{"compound": "TiSn2S3Se3", "space_group": "R3, no. 146", "method": "rev-vdW-DF2", "mean atomic volume [Å^3/atom]": 24}
{"compound": "EuNiSn3", "space_group": "I4mm, no. 107", "system": "(001)-plane biaxial strain: +1.6%", "method": "PET-OMat-S (machine-learned potential)", "mean atomic volume [Å^3/atom]": 25}
{"compound": "SrSn3Ti4O12", "space_group": "Amm2, no. 38", "method": "DFT (r2SCAN)", "mean atomic volume [Å^3/atom]": 13}
{"compound": "ScBi2Se4", "space_group": "R-3m, no. 166", "method": "GFN1-xTB (tight binding)", "remark": "doubtful: it relaxed to a cell whose proportions differ from the given one's by over 8%", "mean atomic volume [Å^3/atom]": 23}
{"compound": "BiGaCl6", "space_group": "R-3", "method": "hybrid DFT (HSE06)", "mean atomic volume [Å^3/atom]": 26}
{"compound": "Ba6MoWO12", "space_group": "R-3, no. 148", "system": "(10-10)-plane biaxial strain: -2%", "method": "PET-MAD-S 1.6 (machine-learned potential)", "mean atomic volume [Å^3/atom]": 18}
{"compound": "CoNiIn12", "space_group": "I4/mmm, no. 139", "system": "(110)-plane biaxial strain: -0.75%", "method": "DFT (r2SCAN)", "mean atomic volume [Å^3/atom]": 23}
{"compound": "Sr2Pt3LiSb4", "space_group": "P-4m2", "method": "DFT (PBEsol)", "mean atomic volume [Å^3/atom]": 23}
{"compound": "ScF3", "space_group": "P63/mmc, no. 194", "experiment": "ScF3 (Pm-3m): volume = 16.15 Å³/atom (300 K, diffraction)", "method": "SevenNet-0 (machine-learned potential)", "mean atomic volume [Å^3/atom]": 10}
{"compound": "Pd4Cu3Ge", "space_group": "I4/mmm, no. 139", "system": "(001)-plane biaxial strain: +2.4%", "method": "MACE-MPA-0 (machine-learned potential)", "mean atomic volume [Å^3/atom]": 14}
{"compound": "NiCu", "space_group": "Pm-3m", "method": "DFT (PBEsol)", "mean atomic volume [Å^3/atom]": 11}
{"compound": "AlSeCl", "space_group": "Pmmn", "system": "at 0.5 GPa", "method": "r²SCAN+D3(BJ)", "mean atomic volume [Å^3/atom]": 21}
{"compound": "IrSF", "space_group": "P3m1, no. 156", "method": "r²SCAN+D3(BJ)", "mean atomic volume [Å^3/atom]": 15}
{"compound": "Sc5Pb3", "space_group": "P63/mcm, no. 193", "experiment": "volume = 23.90 Å³/atom (diffraction)", "method": "DFT (r2SCAN)", "mean atomic volume [Å^3/atom]": 24}
{"compound": "Ti3CrCN", "space_group": "Amm2, no. 38", "system": "moments aligned ↑↑↓", "method": "DFT (LDA)", "mean atomic volume [Å^3/atom]": 11}
{"compound": "AlGa3N4", "space_group": "Amm2, no. 38", "method": "hybrid DFT (HSE06)", "mean atomic volume [Å^3/atom]": 12}